PtMgAs (F-43m), (110) slab, 6.4 Å slab by GGA-PBEsol -> work function 4.3 eV
CuY2Mg2 (Ibam), (100) slab, 12.7 Å slab by HSE -> work function 2.8 eV
W5As4 (I4/m), (110) slab, 13.6 Å slab by HSE -> work function 4.1 eV
Zn3ZrY2 (P-3m1), (10-10) slab, 16.8 Å slab by r²SCAN -> work function 3.1 eV
MoV (Pm-3m), (110) slab, 10.7 Å slab by vdW-DF3-opt2 -> work function 4.8 eV
V2ZrTe6 (C2/m), sheet, 1L by rVV10 -> work function 5.0 eV
AuInSb (P3m1), (11-20) surface, 6.1 Å film by r²SCAN -> work function 4.5 eV
Ru12W (Im-3), (001) slab, 3.6 Å slab by r²SCAN -> work function 4.6 eV
In2NiY (Cmcm), (001) slab, 7.3 Å slab by HSE -> work function 3.9 eV
NiZrSi (I4/mmm), (100) slab, 11.1 Å slab by GGA-PBEsol -> work function 4.0 eV
La2ZnIn (P4/mmm), (110) surface, 10.6 Å film by vdW-DF2 (remark: doubtful: the cells may differ in a second way, such as a distortion that only some of them made, so their differences needn't come from the stated change) -> work function 3.4 eV
Al6Pd5 (C2/m), (010) slab, 12.6 Å slab by GGA-PBEsol -> work function 4.7 eV
ordered Ti2In0.5Ga0.5 (C2/m), (110) slab, 11.4 Å slab by HSE -> work function 3.3 eV
NiIr2 (Pnma), (001) slab, 11.8 Å slab by r²SCAN -> work function 5.1 eV
CaMnSb2 (P4/nmm), (100) surface, 10.7 Å film by rev-vdW-DF2 (remark: not the ground state) -> work function 4.2 eV
Ru (R-3m), (0001) slab, 17.1 Å slab by HSE -> work function 5.0 eV [experiment: Ru (P63/mmc): work function 5.51 eV ((0001) face)]
PtNbSi (Pnma), (001) slab, 3.7 Å slab by GGA-PBEsol -> work function 4.3 eV
AlZnPdBa (R3m), (11-20) slab, 10.9 Å slab by r²SCAN -> work function 2.7 eV
TiHf2Te6, neutral missing hafnium atom in a sheet, supercell size: 27 atoms by r²SCAN+SOC -> work function 5.3 eV
Al3Mn4, (001) film, t_film ≈ 10 Å, surface ∥ parent {100}_cubic, outermost Al → Ga by TASK (remark: doubtful) -> work function 4.0 eV
RuZr2Ge2 (P4/mbm), (100) slab, 12.9 Å slab by GGA-PBEsol -> work function 4.0 eV
ScZrZn2 (P4/mmm), (110) surface, 11.5 Å film by rev-vdW-DF2 -> work function 4.1 eV
Al2Pt5Y (I4/mmm), (100) slab, 6.1 Å slab by optB88-vdW -> work function 4.6 eV
CuAgLa2 (Pmn2_1), (100) slab, 7.0 Å slab by BEEF-vdW -> work function 3.3 eV